When Ti3TaN2 in Imm2, #44 is calculated with PBEsol, the min. optical phonon freq. at Γ (imag. as negative) is 163.6 1/cm.
When ZrTa3Ge2 in I4mm is calculated with HSE06, the mean density of states in a window of roughly ±0.2 eV centred on EF is 0.267 states/eV per atom.
When In4GaSb3As2 in R3m, #160 is calculated with r²SCAN, the min. optical phonon freq. at Γ (imag. as negative) is 27.80 1/cm.
We ran PBEsol on NaH3N3C3O3Cl in R3m and found that its bulk modulus B is 14 GPa.
We ran r2SCAN+SOC on CaAg3B in P-6m2 (on the lattice of CaPt3B) and found that its calculated energy band gap is 0.00 eV.
We ran HSE06 on Sr4Te3 in R-3m, #166 (uniaxial strain ∥ [11-20]: -2%) and found that its calculated energy band gap is 0.00 eV.
When cadmium cyanamide in R-3m, #166 (uniaxial strain ∥ [1-100]: +0.75%) is calculated with PBEsol, the strain averaged over the two transverse directions is -0.214 %.
When Tl3VSe2S2 in Fmm2, #42 is calculated with r²SCAN, the average volume per atom is 28.7 Å³/atom.
We ran PET-OMAD-S (machine-learned potential) on Ca3Cd2Cu2As4 in P-3m1 (on the lattice of Ca3Mg2Cu2As4) and found that its min. optical phonon freq. at Γ (imag. as negative) is 49.23 1/cm.
We ran PBEsol on CuGaSnTe4 in I-4, #82 and found that its min. optical phonon freq. at Γ (imag. as negative) is 50.48 1/cm.
We ran PBEsol on Ba2SrHf3O9 in P-3m1, #164 and found that its average volume per atom is 14.2 Å³/atom.
We ran HSE06 on Cd3As2O8 in P-1, #2 and found that its average volume per atom is 14.7 Å³/atom. Experimentally, Cd3As2O8 (P21/c) has a volume of 13.91 Å³/atom (diffraction).
When W2Mo in Cmcm, #63 is calculated with HISS, the average volume per atom is 15.6 Å³/atom.
We ran OFR2 on CrB-type YSi in Cmcm (-1.6% uniaxial strain along [100]) and found that its mean density of states in a window of roughly ±0.2 eV centred on EF is 0.524 states/eV per atom, its average electron speed at the Fermi level is 4.385 10⁵ m/s, its E_strained − E_unstrained is 2.768 meV/atom and its stress along the uniaxial loading direction (positive for tension) is -2.358 GPa.
When Re2S3Te in Pm, #6 is calculated with optB88-vdW (remark: doubtful: it includes the strain energy of another functional's geometry), the enthalpy of formation is -0.34 eV/atom.
When ZrSi3C4 in P-4m2, #115 is calculated with LDA, the calculated smallest valence-to-conduction band gap at the same k-point is 0.696 eV.